Computed values

| crystal | space group | system | measured | functional | remark | calculated VBM–CBM gap [eV] |
|---|---|---|---|---|---|---|
| BaSrW2O8 | I-4m2 | - | - | r²SCAN | - | 5.04 |
| LaScO₃ | Imma, no. 74 | - | LaScO3 (Pnma): band gap 6.0 eV (onset of optical conductivity) | WC | - | 3.94 |
| Sn5Pb2Si3 | R3m | - | - | HSE06 | - | 0.00 |
| CsCu2F3 | Immm | - | - | evGW0@r²SCAN | - | 2.39 |
| rutile TiO₂ | - | under +1.8% shear between [110] and [001] | unstrained TiO2 (rutile, P42/mnm): band gap 3.0 eV | HSE06 | - | 3.39 |
| rock-salt LiF | - | biaxially strained by -1.6% in the (110) plane | unstrained LiF (Fm-3m): band gap 14.2 eV (bulk) | PBEsol | - | 9.22 |
| Na₂RuCl₆ | R3̄, no. 148 | - | - | LDA | - | 0.00 |
| Rb₂TeO₂F₄ | I4/m, no. 87 | -2.4% [001] uniaxial strain | - | HSE06 | - | 5.32 |
| HfCu | P4/nmm, no. 129 | - | - | HSE06 | - | 0.00 |
| HfTiCN | R3m | on the lattice of VTiCN | - | HSE06 | - | 0.00 |
| MnP-type VS | - | - | - | HSE12 | - | 0.00 |
| LuSc₃O₆ | R3, no. 146 | - | - | DD-r²SCANH | - | 7.17 |
| Cd2MnI5Cl | Cm | +3% uniaxial strain along [100] | - | DSH | - | 3.95 |
| HgCd₅S₃Se₃ | P3m1, no. 156 | - | - | evGW0@r²SCAN | - | 1.22 |
| InAl₂P₃ | I4̄m2, no. 119 | biaxially strained by +1% in the (001) plane | - | r²SCAN | - | 1.93 |
| Co₃GaAl₂ | P4/mmm, no. 123 | - | - | HSEsol | - | 0.00 |
| K₂Ca₂BiAs | P4mm, no. 99 | biaxially strained by +0.75% in the (001) plane | - | HSE06 | - | 1.63 |
| ordered Cs₀.₅K₀.₅LiTe | P3̄m1, no. 164 | - | - | HSE06 | - | 3.31 |
| Fe3As2 | P-3m1 | - | - | HSE06 | doubtful: the cell isn't fully relaxed | 0.00 |
| CdBeZn₂S₄ | R3m, no. 160 | - | - | HSE12 | - | 3.28 |
| BaCaSbBr | R-3m | - | - | DSH | - | 3.05 |
| In₂CdF₄ | I4/mmm, no. 139 | biaxially strained by +2.4% in the (001) plane | - | PBEsol0 | - | 1.95 |
| B6AsP3Sb2 | P1 | - | - | LMBJ | - | 1.14 |
| 3R-TaS₂ | - | biaxially strained by -1% in the (0001) plane | - | HSE06+D3(BJ) | - | 0.00 |